With PBEsol, we obtain for LaYPt4Ga4 (P4mm) (biaxially strained by +2% in the (001) plane) a unit-cell edge length a of 4.239 angstrom, a unit-cell edge length c of 10.38 angstrom, a density of 11.46 g/cm^3, a mean nearest-neighbor separation of 2.626 angstrom, a distance from gallium to the closest atom in its first coordination shell of 2.402 angstrom and a longest Ga–X distance (X = first-shell neighbor) of 2.545 angstrom.

With r2SCAN, we obtain for K2NiF4-type Ca2GeO4 a calculated direct band gap of 4.544 eV.

With PBEsol, we obtain for BaCoFeAs2 (I-4m2) (biaxially strained by -2% in the (001) plane) a DOS near EF (about ±0.2 eV) of 0.584 states/eV per atom, a total energy per atom referenced to zero strain of 7.913 meV per atom and an average in-plane stress (σxx + σyy)/2 (tensile > 0) of -3.211 GPa.

Calculations on NiCu7In4 (P-3m1) with AM05 yield an atomic volume of 14.3 Å3/atom.

Calculations on Ir5CoAl6 (Cmmm) with PET-OMat-S (machine-learned potential) yield an atomic volume of 13.4 Å3/atom.

Calculations on Mg2Cd3Zn3O8 (P3m1) (-2.4% [0001] uniaxial strain) with MACE-MPA-0 (machine-learned potential) yield an atomic volume of 13.9 Å3/atom.

Calculations on SnSi6C3 (Cm) (under +1.8% shear between [100] and [010]) with r2SCAN yield a DOS near EF (about ±0.2 eV) of 0.195 states/eV per atom, a total energy per atom referenced to zero strain of 0.924 meV per atom and a shearing stress (τ) of 1.178 GPa.

With MACE-MPA-0 (machine-learned potential), we obtain for Co6ZrSiGe5 (P6mm) (biaxially strained by -1.5% in the (0001) plane) an atomic volume of 12.9 Å3/atom.

Calculations on NbVN2 (P3m1) with vdW-DF-cx yield a Fermi velocity averaged over the Fermi surface of 2.666 10⁵ m/s.

With rev-vdW-DF2, we obtain for Sb4NI (P3m1) an E_f of 0.23 eV per atom.

Calculations on ScBN2 (P4/mmm) with PBEsol yield an elastic tensor component C33 of 362.4 GPa, an elastic tensor component C44 of 113.2 GPa, a VRH Poisson's ratio of 0.247, a speed of sound (longitudinal, polycrystalline) of 10.19 km/s, a shear sound speed (polycrystalline) of 5.907 km/s and an elastic-constant Debye temperature TD of 934.0 K.

Calculations on NbTaGe2 (Pmm2) with PW91 yield a DOS near EF (about ±0.2 eV) of 0.398 states/eV per atom and a Fermi velocity averaged over the Fermi surface of 5.995 10⁵ m/s.

With PBE, we obtain for Cd2AlIn3O8 (R-3m) (biaxially strained by +1.2% in the (0001) plane) a total energy per atom referenced to zero strain of 2.855 meV per atom and an average in-plane stress (σxx + σyy)/2 (tensile > 0) of 2.969 GPa.

Calculations on Hf2N2O (C2/m) with MACE-MPA-0 (machine-learned potential) yield a ΔE relative to C2/c of 19.82 meV per atom.

Calculations on alpha-Li3N (+2% biaxial strain in (0001), no Poisson relaxation) with MACE-MPA-0 (machine-learned potential) yield a total energy per atom referenced to zero strain of 4.262 meV per atom and an average in-plane stress (σxx + σyy)/2 (tensile > 0) of 2.916 GPa.

With PBE, we obtain for WMo7N8 (P-6m2) (+1.6% biaxial strain in (0001), no Poisson relaxation) a DOS near EF (about ±0.4 eV) of 0.431 states/eV per atom, a total energy per atom referenced to zero strain of 11.81 meV per atom and an average in-plane stress (σxx + σyy)/2 (tensile > 0) of 11.96 GPa.

Calculations on TaNbN2 (P-6) with PBEsol yield an atomic volume of 11.2 Å3/atom.

With LDA, we obtain for CoV2S2Se2 (Cm) (biaxially strained by +1% in the (001) plane) a unit-cell edge length a of 12.15 angstrom, a b lattice parameter of 3.258 angstrom, a unit-cell edge length c of 5.810 angstrom, a density of 6.182 g/cm^3, a mean nearest-neighbor separation of 2.299 angstrom and a distance from vanadium to the closest atom in its first coordination shell of 2.260 angstrom.

With LDA, we obtain for AlInP2 (P4/mmm) an atomic volume of 18.1 Å3/atom.

With MACE-MPA-0 (machine-learned potential), we obtain for CrFePt3Ni3 (P-4m2) an atomic volume of 13.3 Å3/atom.

Calculations on CoIn3 (P42/mnm) (biaxially strained by +1.5% in the (001) plane) with PBEsol yield a strain along the (001) plane normal of -1.458 %.

Calculations on Sc2GaAlO6 (P-6m2) (under 4 GPa) with GLLB-SC yield a hole effective mass (harmonic mean over directions) of 1.309 m_e.

Calculations on Nb2VN3 (P-6m2) with LDA yield a DOS near EF (about ±0.2 eV) of 0.155 states/eV per atom.

Calculations on ZnSnO2 (P4mm) with PBE+rVV10L yield a conduction-band effective mass of 0.34 m_e.

Calculations on CsCl-type NiMn (biaxially strained by +2% in the (001) plane) with PBE (remark: without LO-TO splitting) yield a highest phonon wavenumber at q = 0 (without LO–TO splitting) of 240 cm⁻¹.

Calculations on YLuO3 (P3m1) (biaxially strained by -2% in the (0001) plane) with PET-OMAD-S (machine-learned potential) yield an atomic volume of 12.7 Å3/atom.

With PBE, we obtain for Pb3Sn3STe5 (Pmmm) (remark: without LO-TO splitting) a highest phonon wavenumber at q = 0 (without LO–TO splitting) of 143 cm⁻¹.

Experiment gives unstrained Se (P3121) a band gap of 1.8 eV (298 K). Calculations on gray selenium (Se) (biaxially strained by -2% in the (0001) plane) with LDA yield a calculated band gap of 0.00 eV.

With LDA, we obtain for Co3NiSi8 (Cmmm) (+2% uniaxial strain along [010], other dimensions held) a calculated band gap of 0.00 eV.

Calculations on Mg4GeSiO8 (P3m1) (+1.6% [0001] uniaxial strain) with r2SCAN yield a unit-cell edge length a of 5.933 angstrom, a unit-cell edge length c of 4.933 angstrom, a density of 3.599 g/cm^3, a mean nearest-neighbor separation of 1.808 angstrom, a distance from silicon to the closest atom in its first coordination shell of 1.634 angstrom and a longest Si–X distance (X = first-shell neighbor) of 1.658 angstrom.

With r2SCAN, we obtain for BaB2S4 (Cc) (remark: doubtful) a hole effective mass (harmonic mean over directions) of 1.437 m_e.

In the lab, unstrained WSnO4 (Pnna) shows a volume of 13.65 Å³/atom (diffraction). Calculations on WSnO4 (Pnna) (+2.4% biaxial strain in the (010) plane) with PBEsol yield an atomic volume of 14.1 Å3/atom.